- BAsO₃ (P-1, #2): r²SCAN+rVV10 shear modulus 17.8 GPa, Young's modulus 43.7 GPa, Poisson ratio 0.23, density 3.60 g/cm³, hydrostatic bulk modulus 23.0 GPa, universal anisotropy index 4.2
- CeRuSi (P4/nmm): r²SCAN shear modulus 49.4 GPa, Young's modulus 123 GPa, Poisson ratio 0.25, density 7.31 g/cm³, hydrostatic bulk modulus 75.0 GPa, universal anisotropy index 1.5
- Y3CrO6 (R-3): r²SCAN+U shear modulus 67.0 GPa, Young's modulus 176 GPa, Poisson ratio 0.32, density 5.12 g/cm³, hydrostatic bulk modulus 159 GPa, universal anisotropy index 0.42
- MgPt₅Si (P4/mmm, #123): r²SCAN shear modulus 84.9 GPa, Young's modulus 225 GPa, Poisson ratio 0.32, density 15.9 g/cm³, hydrostatic bulk modulus 211 GPa, universal anisotropy index 0.41
- CaPt5Ge2 (Immm): r²SCAN shear modulus 62.5 GPa, Young's modulus 167 GPa, Poisson ratio 0.33, density 14 g/cm³, hydrostatic bulk modulus 163 GPa, universal anisotropy index 0.51
- SrMnTeO₆ (P312, #149): r²SCAN+U shear modulus 53.6 GPa, Young's modulus 138 GPa, Poisson ratio 0.29, density 5.01 g/cm³, hydrostatic bulk modulus 101 GPa, universal anisotropy index 1.0
- G-phase Hf₆Ni₁₆Si₇: r²SCAN shear modulus 117 GPa, Young's modulus 296 GPa, Poisson ratio 0.27, density 10.1 g/cm³, hydrostatic bulk modulus 215 GPa, universal anisotropy index 0.01
- La₅Pd₂Au₅ (C2/m, #12): r²SCAN shear modulus 18.2 GPa, Young's modulus 50.5 GPa, Poisson ratio 0.39, density 10.2 g/cm³, hydrostatic bulk modulus 76.0 GPa, universal anisotropy index 0.58
- In₄SiS₄ (Cc, #9): r²SCAN+rVV10 shear modulus 10.7 GPa, Young's modulus 27.9 GPa, Poisson ratio 0.31, density 4.48 g/cm³, hydrostatic bulk modulus 23.5 GPa, universal anisotropy index 1.5
- Zr6MnSb2 (P-62m): r²SCAN shear modulus 57.2 GPa, Young's modulus 146 GPa, Poisson ratio 0.27, density 7.15 g/cm³, hydrostatic bulk modulus 105 GPa, universal anisotropy index 0.48
- InGaIrO₆ (P-31c, #163): r²SCAN shear modulus 76.3 GPa, Young's modulus 200 GPa, Poisson ratio 0.31, density 7.72 g/cm³, hydrostatic bulk modulus 170 GPa, universal anisotropy index 0.23
- Y2ScRu2 (Immm): r²SCAN shear modulus 31.0 GPa, Young's modulus 83.9 GPa, Poisson ratio 0.35, density 6.57 g/cm³, hydrostatic bulk modulus 93.5 GPa, universal anisotropy index 0.50
- NiO (Fm-3m): r²SCAN+U shear modulus 108 GPa, Young's modulus 277 GPa, Poisson ratio 0.28, density 6.78 g/cm³, hydrostatic bulk modulus 213 GPa, universal anisotropy index 0.19 [experiment: shear modulus = 90.77 GPa (single crystal, 298 K), Young's modulus = 231.9 GPa (single crystal, 298 K), Poisson's ratio = 0.28 (single crystal, 298 K), density = 6.8 g/cm³ (NaCl type, pycnometry), bulk modulus = 199 GPa (bunsenite, 298 K, isothermal)]
- Mg₂HfZr₉ (P4/mmm, #123): r²SCAN shear modulus 41.5 GPa, Young's modulus 107 GPa, Poisson ratio 0.29, density 6.37 g/cm³, hydrostatic bulk modulus 84.7 GPa, universal anisotropy index 0.63
- Cu(NO3)2·6H2O (P-1): r²SCAN+rVV10 shear modulus 11.2 GPa, Young's modulus 29.5 GPa, Poisson ratio 0.31, density 2.22 g/cm³, hydrostatic bulk modulus 22.9 GPa, universal anisotropy index 2.1 [experiment: density = 2.074 g/cm³]
- KCu₂VSe₄ (Ama2, #40): r²SCAN shear modulus 10.5 GPa, Young's modulus 27.4 GPa, Poisson ratio 0.31, density 4.46 g/cm³, hydrostatic bulk modulus 22.8 GPa, universal anisotropy index 1.3
- Y6RhSe3S2 (C2/m): r²SCAN shear modulus 45.4 GPa, Young's modulus 114 GPa, Poisson ratio 0.26, density 5.60 g/cm³, hydrostatic bulk modulus 79.5 GPa, universal anisotropy index 0.77
- ZnCo₃Fe₈O₁₆ (P-4m2, #115): r²SCAN+U shear modulus 72.6 GPa, Young's modulus 192 GPa, Poisson ratio 0.33, density 5.20 g/cm³, hydrostatic bulk modulus 184 GPa, universal anisotropy index 0.52
- BaPtSn₂Ge (I4mm, #107): r²SCAN shear modulus 38.7 GPa, Young's modulus 98.4 GPa, Poisson ratio 0.27, density 8.47 g/cm³, hydrostatic bulk modulus 71.6 GPa, universal anisotropy index 0.04
- ScHfIrZn (F-43m): r²SCAN shear modulus 61.6 GPa, Young's modulus 163 GPa, Poisson ratio 0.32, density 11.4 g/cm³, hydrostatic bulk modulus 150 GPa, universal anisotropy index 0.20
- SrLa2Mn3O9 (P-3m1): r²SCAN+U shear modulus 104 GPa, Young's modulus 264 GPa, Poisson ratio 0.26, density 6.41 g/cm³, hydrostatic bulk modulus 185 GPa, universal anisotropy index 0.01
- La₂Mg₁₇ (R-3m, #166): r²SCAN shear modulus 31.6 GPa, Young's modulus 75.1 GPa, Poisson ratio 0.19, density 2.44 g/cm³, hydrostatic bulk modulus 40.1 GPa, universal anisotropy index 0.04
- C₁₈H₂₀N₄ (P-1, #2): r²SCAN+rVV10 shear modulus 4.6 GPa, Young's modulus 12.1 GPa, Poisson ratio 0.32, density 1.32 g/cm³, hydrostatic bulk modulus 9.8 GPa, universal anisotropy index 5.8
- C₈H₈HgN₄S₂ (Fdd2, #43): r²SCAN+rVV10 shear modulus 5.2 GPa, Young's modulus 14.0 GPa, Poisson ratio 0.35, density 2.57 g/cm³, hydrostatic bulk modulus 15.4 GPa, universal anisotropy index 2.3